DFT results

compound  symmetry  system  theory  volume per atom [A^3/atom]  observed
NbSi2C3  P3m1  -  LDA  11.4  -
PdNiGeSi  Pm  -  PBE  14.6  -
cadmium monosulfide  P63/mmc  -  LDA  19.8  CdS (F-43m): volume = 24.81 Å³/atom (diffraction)
Ni3BGe  I4/mcm  -  PBE  11.2  -
NaMnBi  P4/nmm  +0.75% biaxial strain in the (110) plane  r²SCAN  26.5  -
CoAuAg2  Pmm2  no spin  PBEsol  15.1  -
ordered ReSe0.25Te1.75  P3m1  -  LDA  23.7  -
rocksalt stannous sulfide  -  -  LDA  22.9  volume = 24.39 Å³/atom (diffraction)
NbW2MoSi8  Cmmm  -  PBEsol  13.6  -
plumbous bromide  Cmce  -1% biaxial strain in the (001) plane  LDA  32.7  unstrained PbBr2 (Pnma): volume = 30.32 Å³/atom (diffraction)
VMoN2  R-3m  -  optB88-vdW  9.6  -
RuCoSi4  R-3m  at 10 GPa  PBEsol  13.0  -